DFT results

* tetragonal AlInTi$_6$C$_2$ in P4/mmm, No. 123: r²SCAN volume 14.8 Å³ per atom
* 2H-CuYO$_2$: GGA-PBE lattice constant a 3.552 Å, lattice constant c 11.45 Å, density 4.897 g/cm³, mean distance to the nearest neighbour 1.949 Å, shortest distance from O to its first shell of neighbours 1.833 Å, longest distance from O to its first shell of neighbours 1.833 Å [measured: a = 3.522, c = 11.42 Å (powder)]
* cubic Al$_2$LuLaO$_6$ in Fm-3m, No. 225: r²SCAN energy of formation -3.56 eV per atom
* thortveitite-type indium disilicate, under biaxial strain of +1.5% in the (100) plane: PBE+D3(BJ) mean electron mass 0.33 electron masses
* tetragonal LiKTe in P4/nmm, No. 129, under biaxial strain of +1.5% in the (001) plane: HSEsol calculated smallest direct gap 3.245 eV
* NdOBr in Cmme: r²SCAN largest spin moment on one atom 2.686 μB
* Mo$_6$BaS$_8$ Chevrel phase, under biaxial strain of +0.8% in the (0001) plane: PET-OMat-S (machine-learned potential) volume 20.4 Å³ per atom [measured: unstrained Mo6BaS8 (R-3): volume 19.54 Å³/atom (177 K, diffraction)]
* 1T-SnSe2 in P-3m1, +1.5% uniaxial strain along [1-100]: DFT-LDA volume 24.8 Å³ per atom [measured: unstrained SnSe2 (P-3m1): volume 25.64 Å³/atom (diffraction)]
* trigonal ordered AlSe$_{0.5}$S$_{0.5}$ in P-3m1, No. 164: PBE+D3(BJ) lattice constant a 3.639 Å, lattice constant c 16.00 Å, density 2.986 g/cm³, mean distance to the nearest neighbour 2.384 Å
* trigonal ordered W$_{0.5}$Mo$_{0.5}$S$_2$ in P-3m1, No. 164, under biaxial strain of -2% in the (0001) plane: PBE+D3(BJ) volume 16.8 Å³ per atom
* GaN in P63/mmc, at 10 GPa: revPBE volume 11.2 Å³ per atom [measured: GaN (P63mc) at ambient pressure: volume 11.52 Å³/atom (diffraction)]
* hexagonal YCs$_2$AsSe in P-6m2, No. 187, +2.4% strain along the [11-20] axis, no transverse cell relaxation: GGA-PBE energy relative to the unstrained cell 2.701 meV/atom, uniaxial stress, positive in tension 0.751 GPa
* tetragonal Au$_2$Na$_2$TeSe in P4mm, No. 99, at 0.5 gigapascals: GGA-PBE calculated band gap 0.00 eV
* BaSnZrNbO6 in P4mm: GGA-PBE density 6.202 g/cm³, mean distance to the nearest neighbour 2.207 Å, lattice constant a 4.154 Å, lattice constant c 8.321 Å, mean distance from the Sn site to its 12 nearest neighbours 2.926 Å
* hexagonal W$_2$CO in P-6m2, No. 187, constrained to the Nb$_2$CO lattice: GGA-PBE density of states within about 0.2 eV of the Fermi level 0.443 states/eV per atom, mean Fermi velocity 5.360 10⁵ m/s
* trigonal CrMo$_3$N$_4$ in P-3m1, No. 164: GGA-PBEsol density of states within about 0.2 eV of the Fermi level 0.565 states/eV per atom, shear modulus (Hill average) 245.7 GPa, Young's modulus (Hill average) 606.6 GPa, elastic constant C11 626.1 GPa, elastic constant C12 213.7 GPa, elastic constant C13 238.5 GPa